First-principles data

r2SCAN gives Ni2AlGa [P4/mmm] (remark: without LO-TO splitting) a highest Γ-point phonon frequency of 328 1/cm. HSE06+D3(BJ) predicts that CaMnAs [P4/nmm] (cell parameters taken from BaMnAs) (remark: doubtful: it relaxed to a cell whose proportions differ from the given one's by over 8%; without LO-TO splitting) has a highest Γ-point phonon frequency of 203 1/cm. GFN1-xTB (tight binding) gives GeSi3 [P2/m] ((010) plane strained biaxially by -1%) (remark: without LO-TO splitting) a highest Γ-point phonon frequency of 454 1/cm. Measurements on Si0.75Ge0.25 (diamond-type random alloy, Fd-3m) find a highest zone-centre phonon of 502 cm⁻¹ (film, 300 K, Raman scattering). r2SCAN gives In2BNAs2 [P3m1] (remark: without LO-TO splitting) a highest Γ-point phonon frequency of 972 1/cm. SevenNet-0 (machine-learned potential) predicts that Ba2CuAgN [P4/mmm] (remark: without LO-TO splitting) has a highest Γ-point phonon frequency of 602 1/cm. r2SCAN gives HfZr3Ta4N4 [I4mm] (remark: without LO-TO splitting) a highest Γ-point phonon frequency of 581 1/cm. PET-OMat-S (machine-learned potential) gives In3BSbAs3 [Amm2] (remark: without LO-TO splitting) a highest Γ-point phonon frequency of 490 1/cm. r2SCAN gives Ruddlesden-Popper Sr2TiO4 [I4/mmm] (+2.4% shear strain between [110] and [001]) (remark: without LO-TO splitting) a highest Γ-point phonon frequency of 565 1/cm. Experimentally, unstrained Sr2TiO4 (I4/mmm) has a highest zone-centre phonon of 578 cm⁻¹ (powder, Raman). MACE-MPA-0 (machine-learned potential) predicts that Pb4Zr3O10 [I4/mmm] (cell parameters taken from Ba4Zr3O10) (remark: without LO-TO splitting) has a highest Γ-point phonon frequency of 641 1/cm. HSE06 predicts that HfNi2As2 [P-3m1] (remark: without LO-TO splitting) has a highest Γ-point phonon frequency of 287 1/cm. HSE06 gives V2In [I4/mmm] (-3% biaxial strain in the (001) plane) (remark: without LO-TO splitting) a highest Γ-point phonon frequency of 339 1/cm. MACE-MPA-0 (machine-learned potential) predicts that Hf2MoAg [P4/mmm] (remark: without LO-TO splitting) has a highest Γ-point phonon frequency of 168 1/cm. optB88-vdW predicts that Ba2BiSb2 [Immm] (remark: without LO-TO splitting) has a highest Γ-point phonon frequency of 116 1/cm. r2SCAN+rVV10 gives Hf3STe5 [P3m1] (remark: without LO-TO splitting) a highest Γ-point phonon frequency of 267 1/cm. r2SCAN predicts that K2NaBi [P63/mmc] (-3% biaxial strain in the (0001) plane, other dimensions held) (remark: without LO-TO splitting) has a highest Γ-point phonon frequency of 167 1/cm. PBEsol gives Cs2RbMg3H9 [R-3m] (uniaxially strained by -2% along [11-20]) (remark: without LO-TO splitting) a highest Γ-point phonon frequency of 1300 1/cm. PBEsol gives ScY2LuO6 [P3m1] (remark: without LO-TO splitting) a highest Γ-point phonon frequency of 602 1/cm. PBEsol gives ScInN2 [Pmma] (remark: without LO-TO splitting) a highest Γ-point phonon frequency of 589 1/cm. PET-OMat-S (machine-learned potential) gives SrMgZnGa2 [I-4m2] (remark: without LO-TO splitting) a highest Γ-point phonon frequency of 229 1/cm. PBEsol gives KZnSb [F-43m] (remark: without LO-TO splitting) a highest Γ-point phonon frequency of 178 1/cm. PBEsol predicts that Li4BrCl3 [Amm2] (remark: without LO-TO splitting) has a highest Γ-point phonon frequency of 399 1/cm. PET-OMat-S (machine-learned potential) predicts that Mg3Y3AuSi2 [P-62m] (remark: without LO-TO splitting) has a highest Γ-point phonon frequency of 295 1/cm. PBEsol gives In4NSbPAs [Cm] (uniaxially strained by +1.5% along [010]) (remark: without LO-TO splitting) a highest Γ-point phonon frequency of 490 1/cm. HSE06 predicts that Ni5Au [P4/mmm] (remark: doubtful; without LO-TO splitting) has a highest Γ-point phonon frequency of 463 1/cm. PBEsol predicts that Pb2Si3C4Ge [I-4m2] (remark: without LO-TO splitting) has a highest Γ-point phonon frequency of 652 1/cm. r2SCAN gives Sc2Si [P63/mmc] (remark: without LO-TO splitting) a highest Γ-point phonon frequency of 327 1/cm. HSE12s gives Nb2W5 [R-3m] (remark: doubtful: differences from other cells or methods may come from unequal k-meshes, smearings or other settings; without LO-TO splitting) a highest Γ-point phonon frequency of 254 1/cm. HISS gives LiCu3TiS4 [P-43m] (remark: without LO-TO splitting) a highest Γ-point phonon frequency of 452 1/cm. PBEsol predicts that Cu2In2Sb [P-3m1] (remark: without LO-TO splitting) has a highest Γ-point phonon frequency of 152 1/cm. PBEsol gives Ba2AsCl [R-3m] (remark: without LO-TO splitting) a highest Γ-point phonon frequency of 150 1/cm. PET-OMat-S+D3(BJ) (machine-learned potential) gives Sn3PtS6Se2 [P3m1] (uniaxially strained by -2.4% along [11-20]) (remark: without LO-TO splitting) a highest Γ-point phonon frequency of 356 1/cm. PET-OMAD-S+D3(BJ) (machine-learned potential) gives dry ice (CO2) (at 4 GPa) (remark: without LO-TO splitting) a highest Γ-point phonon frequency of 2392 1/cm. Measurements on CO2 (alpha-CO2 (cubic), Pa-3) find a highest zone-centre phonon of 2344 cm⁻¹ (film, 65 K, infrared transmission spectroscopy).